At the DFT (LDA) level, a neutral Ti vacancy (VTi) in TiBrCl [P4/nmm] (24 atoms per supercell) shows an avg. 1NN radial relaxation around the defect (+ outward, − inward) of 0.173 Å and a max. displacement of host atoms of 0.239 Å. According to DFT-PBE, CsRbPtCl6 [F-43m] has an electron effective mass m* of 0.94 mₑ. At the PBE+D3(BJ) level, 3R-MoSeS [R3m] shows a bulk modulus B of 60 GPa. According to DFT-PBE, a (10-10)-oriented slab of CrFe2 (~10 Å thick ({211} of the parent cubic lattice), outermost Fe replaced by Ni) (remark: doubtful) has a WF of 4.64 eV. At the DFT-PBEsol level, CdSnO3 [C2/m] shows a theoretical E_gap of 0.58 eV. Measurements on CdSnO3 (Pnma) find an optical gap of 3.0 eV (at an unstated temperature). According to PET-OMAD-S (machine-learned potential), CsCl-type LiAg [Pm-3m] has an atomic volume of 15.0 Å³ per atom. When it is measured, the volume is 15.90 Å³/atom (diffraction). According to DFT (LDA), the AlBN2 (11-20) surface [P3m1] (7.1 Å thick film) has an EA of 2.68 eV. According to Stillinger-Weber (force field), Zn3Cd2S4Se [Cm] has a bulk modulus B of 72 GPa. At the DFT-PBEsol level, a neutral F interstitial in VF2 [P42/mnm] (under +0.5% of biaxial strain in the (001) plane, 24-atom cell) shows a theoretical largest energy gap near the Fermi level of 0.353 eV and a theoretical HOMO-LUMO energy gap ΔE_HL of 0.000 eV. According to optB86b-vdW, an I substitutional on Te (ITe) (next to 3 In) in In3GaTe2Se2 [P3m1] (dopant: I, 12.5%) has a theoretical largest energy gap near the Fermi level of 0.244 eV and a theoretical HOMO-LUMO energy gap ΔE_HL of 0.000 eV. According to DFT-PBE, Mg3NP [Pnma] has an a of 5.923 Å, a b lattice parameter of 8.366 Å and a cell length c of 5.929 Å. At the DFT (LDA) level, a neutral S vacancy (VS) (site 3 of 5) in a sheet of ordered Sc2Se0.5S2.5 (30 atoms per supercell) (remark: doubtful) shows a valence band maximum below the vacuum level of 5.38 eV. At the PBE0@PBE level, the rutile SnO2 (001) surface [P4_2/mnm] (4.8 Å thick film) shows a valence band maximum below the vacuum level of 8.02 eV. Experimentally, SnO2 (P42/mnm) has an ionisation energy of 7.9 eV. At the r²SCAN+rVV10 level, a neutral Ta vacancy (site 2 of 2) in TaC [P63mc] (32-atom cell, Ta-rich) (remark: doubtful: it includes the strain energy of another functional's geometry) shows an E_f of 4.30 eV. According to DFT-PBEsol, a 2D slab of HfZrSeS3 has a mixing enthalpy ΔH_mix with respect to HfZrS4 and HfZrSe4 in the same 2D structure of -0.198 meV/atom. At the DFT-PBE level, the La3ScGe3 (11-20) surface [P-6m2] (4.7 Å thick film) shows an average nearest-neighbor distance of 2.851 Å, a separation of the film's two opposite outermost atomic planes of 3.023 Å and a minimum distance between any two atoms of 2.642 Å. According to DFT-PBEsol, the YAlO3 (11-20) surface [R-3c] (5.3 Å thick film) has an EA of 2.34 eV. At the DFT-PBE level, the Ga2S2Se (100) surface [Imm2] (5.6 Å thick film) shows a valence band maximum below the vacuum level of 5.92 eV. At the r²SCAN+SOC level, the RuPdZnPb (110) surface [P4mm] (6.8 Å thick film) shows a density of states within about 0.2 eV of the Fermi energy of 0.648 states/eV per atom. According to PET-OMat-S (machine-learned potential), VWSi4 [Cmmm] has an isotropic shear modulus μ (Hill approximation) of 140.9 GPa, a VRH Young's modulus of 339.1 GPa, a Poisson's ratio (Voigt–Reuss–Hill average) of 0.203, a longitudinal wave velocity of the polycrystalline aggregate of 7.248 km s⁻¹, an aggregate shear-wave velocity V_S of 4.424 km s⁻¹ and an elastic Debye temperature θ_D of 613.3 K. At the DFT-PBE level, the GaAs (11-20) surface [P6_3/mmc] (7.5 Å thick film) shows a surface energy of 0.20 J m-2. When GaAs (F-43m) is measured, the surface energy is 0.73 J/m² (single crystal, (110) face, indentation bend fracture). At the DFT-PBE level, neutral interstitial O (O_{i}) in InCuGa2O4 [P-6m2] (32 atoms per supercell) shows a theoretical HOMO-LUMO energy gap ΔE_HL of 0.000 eV. According to PET-OMat-S (machine-learned potential), a neutral Ga vacancy (VGa) in GaBBi2 [P3m1] (36-atom supercell, elemental reference states) has an E_f of -0.28 eV. At the optB88-vdW level, ordered Ta0.75Nb0.25 [Fm-3m] shows a density of states within about 0.4 eV of the Fermi energy of 1.356 states/eV per atom.